formula; space group; system; method; remark; static dielectric constant ε0; experimental value
SrPdH4; Immm, orthorhombic; -; r2SCAN meta-GGA; -; 11; -
BaSrSnS4; Ama2, orthorhombic; -; DFT (PBEsol); -; 11; -
GaAl2P2Sb; I-4m2, tetragonal; -; DFT (PBEsol); doubtful; 13; -
BaScGeF; P4/nmm; -; r2SCAN meta-GGA; doubtful; 18; -
barium aluminum tantalate; Fm-3m, cubic; at 4 GPa; DFT (PBEsol); -; 21; -
Mg3CdO4; Cmmm, orthorhombic; -; r²SCAN+D3(BJ)-ATM; -; 13; -
strontium selenate; I4_1/a, tetragonal; -0.75% biaxial strain in the (001) plane; DFT (PBEsol); -; 10; -
RbScTe2; R-3m; -; r2SCAN meta-GGA; -; 14; -
SrCaMgAsSb; Cmc2_1, orthorhombic; -; DFT (PBEsol); doubtful; 16; -
BeZn2Te3; Imm2, orthorhombic; -; BLYP+U; -; 12; -
CsKPdCl4; Pmmm, orthorhombic; -1.5% biaxial strain in the (001) plane; DFT (PBEsol); -; 5; -
SrPbSe2; R-3m, rhombohedral; -; DFT (PBEsol); -; 26; -
Al5PAs4; Imm2, orthorhombic; -; DFT (PBEsol); -; 11; -
dilead trioxide; P2_1/c, monoclinic; at 12 GPa; r2SCAN meta-GGA; -; 28; Pb2O3 (P21/c) at ambient pressure: static permittivity 15 (powder, 300 K, dielectric measurement)
Ga2Al2PSb3; Fmm2, orthorhombic; -; DFT (PBEsol); doubtful; 15; -
LiCNS; R3m, rhombohedral; -; DFT (PBEsol); -; 4; -
Ba3Sc2S6; I4/mmm, tetragonal; on the lattice of Ba3Lu2S6; r²SCAN+D3(BJ); -; 20; -
Hf2TiSnC4; P3m1, trigonal; -; DFT (PBEsol); doubtful; 21; -
CsK4CuO2Se; P4/mmm; +0.75% uniaxial strain along [001]; DFT (PBEsol); doubtful; 9; -
magnesium selenide; P4_2/mnm, tetragonal; +1.6% biaxial strain in the (100) plane; r²SCAN+D3(BJ); -; 7; -
LaY3O6; R3, rhombohedral; -; r2SCAN meta-GGA; -; 17; -
K2CdSnS4; I-42m, tetragonal; at 6 GPa; DFT (PBEsol); -; 9; -
Li2TlAlSe4; I-4; -; DFT (PBEsol); -; 10; -
dialuminum tritelluride; Cc, monoclinic; at 2 GPa; DFT (PBEsol); doubtful; 12; -